In3Ga2AlSb6 (C222) / PET-OMAD-S (machine-learned potential) / cell volume per atom: 32 Å^3/atom
Pd2CuSn (P4/mmm) / HISS+SOC / cell volume per atom: 15 Å^3/atom
MgAg2SiSSe3 (Cm) / MACE-MPA-0 (machine-learned potential) / cell volume per atom: 25 Å^3/atom
In3AlSbAs3 (Cm) / PBE0 / cell volume per atom: 28 Å^3/atom
Ti3Sn (Pm-3n) / SCAN+rVV10 / cell volume per atom: 18 Å^3/atom
AcCuTeO6 (P312) / r2SCAN+rVV10 / cell volume per atom: 14 Å^3/atom
W4Rh (I4/mmm) / rev-vdW-DF2 / cell volume per atom: 16 Å^3/atom
Cu5Sn (F-43m) / MS-B86bl / cell volume per atom: 13 Å^3/atom
TaMo (C2/m) / PBEsol / cell volume per atom: 16 Å^3/atom
Be3Hg5S6Se2 (P3m1) / PET-OMat-S (machine-learned potential) / cell volume per atom: 23 Å^3/atom
antiperovskite Mg3NAs, at 10 GPa / LDA / cell volume per atom: 13 Å^3/atom
Hf2Zr2O (P-3m1) / r2SCAN / cell volume per atom: 19 Å^3/atom
pyrite-type GeN2 (Pa-3), +1% biaxial strain in the (001) plane / r2SCAN-L / cell volume per atom: 9 Å^3/atom
ZrCoNiZn (F-43m), -0.5% uniaxial strain along [111] / PBEsol / cell volume per atom: 13 Å^3/atom
MgZn3O4 (Pm) / r2SCAN / cell volume per atom: 12 Å^3/atom
PbS2 (I4/mcm) / PBEsol / cell volume per atom: 23 Å^3/atom
RbMgTlF4 (I4mm) / rev-vdW-DF2 / cell volume per atom: 17 Å^3/atom
tetradymite-type Sb2SeTe2 (R-3m), at 3 GPa / HSE06+D3(BJ) / cell volume per atom: 27 Å^3/atom; vs expt.: Sb2SeTe2 (R-3m) at ambient pressure: volume 30.32 Å³/atom (302 K, diffraction)
In2Sb2SeSTe4 (Cm) / PET-MAD-S 1.6+D3(BJ) (machine-learned potential) / cell volume per atom: 29 Å^3/atom
CsNbO3 (P4mm) / MACE-MPA-0 (machine-learned potential) / cell volume per atom: 19 Å^3/atom; vs expt.: CsNbO3 (P21/c): volume 18.67 Å³/atom (diffraction)
Sc4InAl (P-6m2) / HSE06 / cell volume per atom: 22 Å^3/atom
VGa (P2_1/m) / r2SCAN / cell volume per atom: 14 Å^3/atom
Rb4Li2BiSb (Amm2), +3% uniaxial strain along [001] / HSE06 / cell volume per atom: 41 Å^3/atom
TaMo2N3 (R32) / MS-B86bl / cell volume per atom: 10 Å^3/atom
WVS3Se (P3m1) / rVV10 / cell volume per atom: 19 Å^3/atom
AlB4P5 (R3m) / HISS / cell volume per atom: 13 Å^3/atom
W2Nb4C5Si (P3m1) / PBEsol / cell volume per atom: 12 Å^3/atom
CsTaOI3Br (P1) / r2SCAN+D3(BJ) / cell volume per atom: 34 Å^3/atom
Zr6MoW3 (Amm2) / PET-MAD-S 1.6 (machine-learned potential) / cell volume per atom: 20 Å^3/atom
Pb3SnO6 (R-3) / PBEsol / cell volume per atom: 14 Å^3/atom
Ga5PBi2Sb2 (R3m) / HSE12s / cell volume per atom: 28 Å^3/atom
KPbSeI (R3m) / PBEsol / cell volume per atom: 35 Å^3/atom